Calculated properties

| compound | symmetry | system | observed | method | remark | result |
|---|---|---|---|---|---|---|
| zircon-type scandium vanadate | - | Pt_Sc, 1/6 substitution | - | DFT (r2SCAN) | - | net spin moment of the cell 1 μB; largest spin moment on one atom 0.561 μB |
| Cs3CdCl5 | I4/mcm | Li substituting for Cd, 1 in 4 | - | DFT (r2SCAN) | - | substitution energy 0.84 eV |
| CrAl3 | - | slab model of the (0001) surface, thickness t ≈ 9 Å | - | MS0 | - | calculated band gap 0.00 eV |
| MgYSc4 | P4/mmm | (110) surface, 9.4 Å film | - | MS1 | - | density of states within about 0.2 eV of the Fermi level 1.650 states/eV per atom |
| RaCuB2O5 | C2 | Au substituting for Cu, 1 in 6 | - | DFT (r2SCAN) | - | largest spin moment on one atom 0.680 μB |
| VSn2Se6 | P-31m | - | - | r2SCAN+D3(BJ) | - | energy of formation -0.49 eV per atom |
| V2PdAgS4 | P-3m1 | neutral Pd-on-Ag antisite, 32-atom cell, from the pure elements | - | optB88-vdW | doubtful: it includes the strain energy of another functional's geometry | defect formation energy -0.25 eV |
| B1 cadmium oxide | - | Ta_Cd, 1/16 substitution | - | HISS | - | density of states within about 0.4 eV of the Fermi level 0.072 states/eV per atom |
| MgIrGe | P-62m | In_Ge (next to 3 Ir and 6 Mg), 1/9 substitution | - | SevenNet-0 (machine-learned potential) | - | substitution energy 0.89 eV |
| IrZnGa4 | I4/mcm | neutral V_Zn, vs. pure elements, 24 atoms/cell | - | hybrid DFT (HSE06) | doubtful: it includes the strain energy of another functional's geometry | defect formation energy 0.90 eV |
| (100)-oriented CaCu2P2 surface | P4/nmm | t_film = 6.0 Å | - | DFT (PBEsol) | - | density of states within about 0.2 eV of the Fermi level 0.477 states/eV per atom |
| YNb2B6 | P6/mmm | - | - | DFT (r2SCAN) | - | lattice constant a 5.458 Å; lattice constant c 3.490 Å; density 6.262 g/cm³; mean distance to the nearest neighbour 2.010 Å; shortest distance between two atoms 1.754 Å |
| InNiSb | F-43m | (110) surface, 4.4 Å film | - | DFT (r2SCAN) | - | mean distance to the nearest neighbour 2.583 Å; distance between the film's outermost nuclei 2.349 Å; shortest distance between two atoms 2.571 Å |
| Sc3Pt2 | - | (10-10) film, about 12 Å thick, with Ni for the outermost Pt | - | DFT (PBEsol) | - | work function 3.63 eV |
| Sr2AuAl7 | P4mm | - | - | DFT (r2SCAN) | - | lattice constant a 4.354 Å; lattice constant c 11.44 Å |
| CaV2O6 (calcium metavanadate) | C2/m | C_O (site 3 of 3), 1/18 substitution | - | DFT (PBEsol) | - | substitution energy 8.63 eV |
| CaTlI3 | P21/m | two-dimensional (2D) nanosheet, 2-layer-thick film | - | SOGGA | - | electron affinity 2.73 eV |
| RhCo5Ni4 | P1 | Cu substituting for Ni (site 2 of 4), 1 in 12 | - | PET-OMat-S (machine-learned potential) | - | substitution energy 0.33 eV |
| NaNiO2 (sodium nickel oxide) | Pmmn | - | NaNiO2 (C2/m): volume 9.98 Å³/atom (diffraction) | CHGNet 0.3.0 (machine-learned potential) | - | volume 10.3 Å³ per atom |
| (11-20)-oriented BaNi3 surface | R-3m | t_film = 4.1 Å | - | r2SCAN+rVV10 | - | density of states within about 0.2 eV of the Fermi level 0.949 states/eV per atom; spin polarisation near the Fermi level -50.23 %; largest spin moment on one atom 0.829 μB |
| MnFe2Ni | P-6m2 | (11-20) surface, 6.1 Å film | - | DFT (r2SCAN) | doubtful | surface energy 1.81 J/m² |
| Sr5Pd2Ag | Fmmm | neutral V_Ag, 32-atom supercell | - | HISS | - | density of states within about 0.4 eV of the Fermi level 0.510 states/eV per atom |
| Li2TiTeO6 | R3 | Ta_Ti, 1/4 substitution | - | PET-MAD-S 1.6+D3(BJ) (machine-learned potential) | - | substitution energy -0.35 eV |
| MnFe3PdNi | Pm | - | - | hybrid DFT (HSE06) | doubtful: a reported test of magnetic order or of stability may not show what is said of it | largest spin moment on one atom 3.943 μB |